Simulation summary

According to GGA-PBE, defect chalcopyrite CdGa₂Se₄ has a calculated minimum direct energy gap of 1.329 eV. When it is measured, the smallest direct gap is 2.5 eV (photoconductivity). According to GGA-PBE, Pb₂InTaO₆ (space group No. 123) (remark: doubtful) has an effective mass of electrons of 0.47 m₀. At the r²SCAN level, glaserite K₃NaS₂O₈ shows a G_Hill of 23.46 GPa, a Hill Young's modulus EH of 58.43 GPa, a stiffness matrix element C11 of 73.35 GPa, a stiffness matrix element C12 of 26.45 GPa and a stiffness matrix element C13 of 15.19 GPa. At the GGA-PBE level, CoNiZnSn (space group P4mm) (+2.4% biaxial strain in the (001) plane) shows a unit-cell parameter a of 3.181 Å, a lattice parameter c of 5.609 Å, a mass per unit volume of 8.826 g/cm³, an average nearest-neighbour interatomic distance of 2.630 Å, a shortest center-to-vertex distance in the Zn coordination polyhedron of 2.614 Å and a maximum distance from Zn to its first-shell neighbors of 3.181 Å. According to GGA-PBEsol, Na₂TaNbO₆ (space group No. 25) has a V/N of 12 Å³ per atom. According to r2SCAN+D3(BJ), WNb3Se7Te (space group P3m1) (+1.5% biaxial strain in the (0001) plane) has a unit-cell parameter a of 3.492 Å, a lattice parameter c of 26.00 Å, a mass per unit volume of 6.910 g/cm³, an average nearest-neighbour interatomic distance of 2.608 Å, a shortest center-to-vertex distance in the Nb coordination polyhedron of 2.574 Å and a maximum distance from Nb to its first-shell neighbors of 2.792 Å. According to GGA-PBE, Ir₄GeSi₃ (space group No. 146) (constrained to the Co₄GeSi₃ lattice) has a mean density of states in a window of roughly ±0.2 eV centred on EF of 0.070 states/eV per atom. At the GGA-PBE level, InGa₃Al₂N₆ (space group No. 115) (-2.25% biaxial (110) strain at constant perpendicular cell length) shows a softest optical mode frequency at q = 0 (negative if unstable) of 90.25 1/cm. According to GGA-PBEsol, LiAgCl₂ (space group No. 166) (-3% strain applied along the [0001] axis) has an effective mass of electrons of 0.37 m₀. According to GGA-PBE, CaAl₂ZrO₆ (space group No. 155) has a V/N of 10 Å³ per atom. At the GGA-PBEsol level, Pt₂Pb₇Sn (space group No. 8) (+0.5% (001) biaxial strain) shows a unit-cell parameter a of 9.455 Å, a b of 9.439 Å, a lattice parameter c of 5.948 Å, a mass per unit volume of 12.26 g/cm³, an average nearest-neighbour interatomic distance of 2.866 Å and a shortest center-to-vertex distance in the Pt coordination polyhedron of 2.751 Å. According to CHGNet 0.3.0 (machine-learned potential), L10 NiFe (space group P4/mmm) (-0.75% uniaxial strain along [001]) (remark: without LO-TO splitting) has a maximum zone-center phonon frequency (no LO-TO splitting) of 154 1/cm. At the EAM (force field) level, Co₂Ni₂Cu (space group No. 160) shows a V/N of 11 Å³ per atom. According to revPBE, Ni₂PdSn (space group No. 216) has a V/N of 15 Å³ per atom. At the r²SCAN level, In₂GaAlN₄ (space group No. 40) shows a mass per unit volume of 6.050 g/cm³, an average nearest-neighbour interatomic distance of 1.956 Å, a unit-cell parameter a of 6.692 Å, a b of 6.711 Å and a lattice parameter c of 9.346 Å. According to MACE-MPA-0+D3(BJ) (machine-learned potential), HfZrGe₂O₈ (space group No. 82) (remark: without LO-TO splitting) has a maximum zone-center phonon frequency (no LO-TO splitting) of 743 1/cm. According to HSE06@PBE, In₂GaBAs₄ (space group No. 82) (+2% biaxial (100) strain at constant perpendicular cell length) has a calculated VBM–CBM gap of 0.8 eV. According to GGA-PBE, RuCoIrPtSi8 (space group Pmm2) has a V/N of 15 Å³ per atom. At the GGA-PBEsol level, MoP (space group No. 194) shows a V/N of 14 Å³ per atom. As measured, MoP (P-6m2) has a volume of 14.35 Å³/atom (diffraction). According to r2SCAN+D4, zincblende GaN (+3% biaxial (110) strain at constant perpendicular cell length) has a harmonic mean of the directional hole effective masses of 0.346 m₀, a strain-induced change in total energy of 28.75 meV/atom and a mean in-plane stress (negative in compression) of 12.84 GPa. Experiment gives unstrained GaN (wurtzite, P63mc) a hole mass of 0.8 m_e. According to PW91, L12 PtNi₃ (constrained to the PtCu₃ lattice) has a calculated VBM–CBM gap of 0.0 eV. According to GGA-PBE, HfTi₃CN (space group No. 38) has a V/N of 14 Å³ per atom. At the DFT-LDA level, Ge₂SbGaTe₅ (space group No. 156) (-0.8% (0001) biaxial strain) shows a mean density of states in a window of roughly ±0.2 eV centred on EF of 0.313 states/eV per atom, a strain-induced change in total energy of 0.922 meV/atom and a mean in-plane stress (negative in compression) of -0.631 GPa. At the GGA-PBE level, anti-CdI2-type Ta₂C shows a mean density of states in a window of roughly ±0.2 eV centred on EF of 0.238 states/eV per atom.